First-principles data

| crystal | space group | case | functional | atomic volume [Å³/atom] | experiment |
|---|---|---|---|---|---|
| InAg₂Au | P3m1 | - | rVV10 | 19.9 | - |
| LiBaF3 | Pm-3m | at 8 GPa | PET-OMat-S (machine-learned potential) | 12.1 | - |
| D022 titanium trialuminide | - | P = 1.5 GPa | DFT (PBEsol) | 15.4 | - |
| Hf2ZrC2N | P-3m1 | - | PW91 | 12.5 | - |
| δ′-niobium nitride | - | P = 12 GPa | DFT (r2SCAN) | 10.3 | NbN (P63/mmc) at ambient pressure: volume = 10.55 Å³/atom (diffraction) |
| rock-salt lead telluride | - | - | GFN1-xTB (tight binding) | 30.2 | volume = 33.73 Å³/atom (diffraction) |
| zinc-blende AlAs | F-43m | - | DFT (PBEsol) | 22.9 | volume = 22.67 Å³/atom (diffraction) |
| WSiC2 | P3m1 | - | optB88-vdW | 11.8 | - |
| AlWC₂ | P3m1 | - | WC | 12.5 | - |
| CsCl-type SbIn | Pm3̄m | - | DFT (r2SCAN) | 26.9 | SbIn (F-43m): volume = 34.12 Å³/atom (diffraction) |
| SiSn | P6̄m2 | biaxially strained by -2.4% in the (0001) plane | PET-OMat-S+D3(BJ) (machine-learned potential) | 26.0 | - |
| GaAlBAs3 | P3m1 | +2% biaxial strain in the (11-20) plane | DFT (PBEsol) | 20.3 | - |